DFT results

V<sub>4</sub>C<sub>2</sub>InSn (space group P-6m2) was studied in AM05, where its calculated bandgap equals 0.00 eV.
BaCaSn<sub>2</sub>O<sub>6</sub> (space group R32) was studied in HSE06, where its calculated bandgap equals 3.34 eV.
In the lab, Xe (solid) at ambient pressure shows a band gap of 9.3 eV (direct). Xe (space group P63/mmc) (at 8 GPa) was studied in HSE06+D3, where its calculated bandgap equals 7.46 eV.
K<sub>2</sub>NiH<sub>4</sub> (space group I4/mmm) was studied in mTASK, where its calculated bandgap equals 3.23 eV.
NbVBr<sub>6</sub> (space group Fm-3m) (P = 3 GPa) was studied in r²SCAN, where its calculated bandgap equals 0.00 eV.
NbNO2F6 (space group C2/m) (on the lattice of VNO2F6) was studied in LDA+U, where its calculated bandgap equals 3.48 eV.
Within HSE06, Cd<sub>2</sub>Mg<sub>3</sub>S<sub>3</sub>Se<sub>2</sub> (space group Imm2) (+1.6% equibiaxial strain in (010), other strain components zero) is found to have a calculated bandgap of 2.76 eV.
Cd4MgHgBe2Te8 (space group Imm2) was studied in PBE0, where its calculated bandgap equals 2.34 eV.
Within r2SCAN+rVV10, manganese(II) perrhenate (space group P-3m1) (ε<sub>biax</sub> = +1% in the (0001) plane) (remark: not the ground state) is found to have a calculated bandgap of 2.02 eV.
Within WC, Y<sub>4</sub>AuZn (space group P4/mmm) is found to have a calculated bandgap of 0.00 eV.
Experimentally, U3O8 (Amm2) has a band gap of 1.89 eV (film, UV-vis spectroscopy). Within HSE06, U3O8 (space group Cmmm) (+0.75% biaxial strain in the (010) plane) (remark: doubtful) is found to have a calculated bandgap of 2.68 eV.
Within mBEEF, Cs<sub>3</sub>RbRhO<sub>4</sub> (space group Cm) (+1.8% shear deformation between [010] and [100]) is found to have a calculated bandgap of 1.08 eV.